Na2IrNi (space group R3m) by HSE06+D3(BJ) => calculated band gap 0.00 eV
Zn$_5$SeS$_3$Te (space group Cm, No. 8) by GGA-PBEsol => bulk modulus 68 GPa
ordered Mo$_{0.75}$W$_{0.25}$N (space group P-6m2, No. 187) by r²SCAN => DOS within ~0.2 eV of E$_F$ 0.505 states/eV per atom
Ga$_2$BiSbO$_8$ (space group Cmmm, No. 65) by LDA => calculated band gap 0.00 eV
Sn2MoS2Se4 (space group P-3m1) by r²SCAN+SOC => DOS within ~0.2 eV of E$_F$ 0.214 states/eV per atom, largest local magnetic moment (spin contribution) 1.965 Bohr magnetons, largest single-atom μ$_{orb}$ (magnitude) 0.067 Bohr magnetons
BaAg$_3$Si (space group R3m, No. 160) by HSE => DOS within ~0.2 eV of E$_F$ 0.315 states/eV per atom
cubic spinel cadmium indium oxide, (110) in-plane biaxial strain of -2% by PET-OMat-S (machine-learned potential) => strain energy 7.055 meV atom⁻¹, average in-plane stress (tensile positive) -3.892 GPa
In$_2$GaAlAs$_4$ (space group I-42m, No. 121) by HSE => calculated band gap 1.08 eV
scheelite-type YVO4 (space group I41/a), -2% biaxial strain in the (100) plane by r²SCAN => minimum optical phonon frequency ω$_{min}$ at the Γ point (imaginary modes negative) 154.4 cm⁻¹, direction-averaged optical dielectric constant 4.666, static refractive index n(0) averaged over directions 2.160 [experiment: unstrained YVO4 (zircon type, I41/amd): refractive index 1.98 (at 589 nm, synthetic)]
CsKSe (space group R-3m) by GGA-PBEsol => E$_{form}$ -1.08 eV per atom
zinc selenate (space group I4$_1$/a, No. 88) by HSE => calculated minimum direct band gap 4.528 eV
InGa$_5$Se$_5$S (space group Cm, No. 8), external pressure of 3 GPa by r²SCAN+D3(BJ) => mean atomic volume 22.9 Å^3/atom
SrYSi (space group P4/nmm, No. 129) by r²SCAN => DOS within ~0.2 eV of E$_F$ 1.032 states/eV per atom, Drude plasma energy ħω_p averaged over directions 2.438 eV, bare in-plane plasma frequency ω$_p$,ab 2.503 eV, intraband plasma frequency ω$_p$ (E ∥ c) 2.303 eV, direction-averaged ρλ 21.44 10⁻¹⁶ Ω m², product of resistivity and electron mean free path in the ab plane 21.21 10⁻¹⁶ Ω m²
NbW2Pd3 (space group P4/mmm) by r²SCAN => mean atomic volume 15.4 Å^3/atom
HfAuMg$_2$ (space group F-43m, No. 216) by GGA-PBEsol => mean atomic volume 18.8 Å^3/atom
BiAlF$_6$ (space group R-3, No. 148) by vdW-DF3-opt2 (remark: doubtful: it relaxed to a cell whose proportions differ from the given one's by over 8%) => E$_{form}$ -3.10 eV per atom
FeIr$_3$ (space group P2/m, No. 10) by r²SCAN => mean atomic volume 13.8 Å^3/atom
zinc-blende CdSe (space group F-43m) by PET-OMat-S (machine-learned potential) => mean atomic volume 29.9 Å^3/atom [experiment: CdSe (P63mc): volume 28.05 Å³/atom (diffraction)]
platinous sulfide (space group P4$_2$/mmc, No. 131), (110) in-plane biaxial strain of -1.6% by PET-OMat-S (machine-learned potential) => minimum optical phonon frequency ω$_{min}$ at the Γ point (imaginary modes negative) 104.6 cm⁻¹
InGa$_2$AlAs$_4$ (space group Amm2, No. 38), uniaxially strained by -3% along [100] by GGA-PBEsol => mean atomic volume 23.6 Å^3/atom
AlGa3NAs3 (space group Pm) by MACE-MPA-0 (machine-learned potential) => mean atomic volume 20.1 Å^3/atom
Zr$_6$AuSn (space group Pm-3, No. 200) by GGA-PBEsol => DOS within ~0.2 eV of E$_F$ 0.541 states/eV per atom, G$_{VRH}$ 64.71 GPa, VRH-averaged elastic modulus E 164.7 GPa, elastic constant C$_{11}$ 235.9 GPa, elastic constant C$_{12}$ 62.95 GPa, elastic constant C$_{44}$ 53.21 GPa
Al$_3$Te$_2$Se (space group C2/m, No. 12) by r²SCAN => mean atomic volume 23.4 Å^3/atom
Mg2ZnO3 (space group C2/c) by HSEsol => calculated band gap 4.44 eV